First-principles data

formula, space group, case, expt., method, remark, result
NbCo₃, Fmmm, -, -, PBEsol+DMFT, -, largest lasting moment of a d shell in the paramagnet 0.470 μB; largest instantaneous moment of a d shell 1.735 μB; mass enhancement of the quasiparticles 1.732
In2Te2BrI, Cm, -, -, r²SCAN+D3(BJ), -, formation energy -0.70 eV per atom
Sn3Pb3S2Se4, C2, +0.5% biaxial strain in the (010) plane, -, PET-OMat-S (machine-learned potential), without LO-TO splitting, highest zone-center phonon 180 cm⁻¹
CuAgHgSiSeTe₃, P1, -, -, r2SCAN, -, lowest optical phonon at the zone centre (negative if imaginary) 23.13 cm⁻¹
Hf₄Au₄InGa₃, P4̄3m, at 3 GPa, -, PET-OMAD-S (machine-learned potential), -, volume 19.8 Å³ per atom
SrAg, Pm3̄m, -, SrAg (Pnma): volume = 31.59 Å³/atom (diffraction), LDA, -, volume 26.7 Å³ per atom
V₂Ru₃, I4/mmm, -, -, PET-OMat-S (machine-learned potential), -, volume 13.9 Å³ per atom
Hf₄Ti₄BiAsSb₂, Amm2, -, -, optB86b-vdW, doubtful: it includes the strain energy of another functional's geometry, formation energy -0.49 eV per atom
Cs₂MoCl₅, P4/mmm, -, -, vdW-DF2, not the ground state, magnetic moment 0.38 μB per atom
Mn₂CoAl, F4̄3m, -1% uniaxial strain along [001], -, PBEsol, doubtful, "largest spin moment on one atom 2.386 μB; energy relative to the unstrained cell 0.702 meV/atom; uniaxial stress, positive in tension -2.058 GPa"
Mg6ZrO8, Fm-3m, -, -, GW (G0W0 from HSE06), -, theoretical band gap 7.42 eV
Ba2AuSb, Fm-3m, -, -, PET-OMat-S (machine-learned potential), -, volume 36.2 Å³ per atom
RuCoAl, Cmcm, -, -, LDA, -, theoretical band gap 0.00 eV
BClBrI, P2₁/m, at 2 GPa, -, HSE06+D3, -, theoretical smallest direct gap 4.301 eV
wurtzite GaAs, -, -1.5% biaxial strain in the (11-20) plane, unstrained GaAs (F-43m): volume = 22.59 Å³/atom (diffraction), GFN1-xTB (tight binding), -, volume 23.6 Å³ per atom
TaIr₂Ga, I4/mmm, -, -, MACE-MPA-0 (machine-learned potential), -, volume 15.2 Å³ per atom
Rb₂AcYS₄, P2/m, -, -, r2SCAN, -, mean electronic relative permittivity 4.229; long-wavelength refractive index (mean over directions) 2.057
Cu2SiO4, I-42d, +1.6% biaxial strain in the (001) plane, -, PBEsol, doubtful, lowest optical phonon at the zone centre (negative if imaginary) 78.25 cm⁻¹
Zn4SSe3, I-42m, "+2% uniaxial strain along [001], other dimensions held", -, r2SCAN, -, lowest optical phonon at the zone centre (negative if imaginary) 76.76 cm⁻¹; mean electronic relative permittivity 6.180; long-wavelength refractive index (mean over directions) 2.486
Ta₅Cr, P3̄m1, -, -, SevenNet-0 (machine-learned potential), -, bulk modulus 187 GPa
LaPdGaSn, R3m, -, -, r2SCAN, -, density 7.667 g/cm³; mean distance to the nearest neighbour 2.785 Å; lattice constant a 4.413 Å; lattice constant c 16.71 Å; mean distance from the Sn site to its 6 nearest neighbours 2.859 Å
InCuSn, F4̄3m, -, -, PET-OMat-S (machine-learned potential), -, formation energy -0.01 eV per atom
In₂AlGaO₄, C2, -, -, PBEsol, -, density 4.910 g/cm³; mean distance to the nearest neighbour 1.965 Å; lattice constant a 7.670 Å; lattice constant b 7.581 Å; lattice constant c 5.159 Å; β of the conventional cell 118.3 °
Y2Pt3PdGa2, P3m1, -, -, AM05, -, theoretical band gap 0.00 eV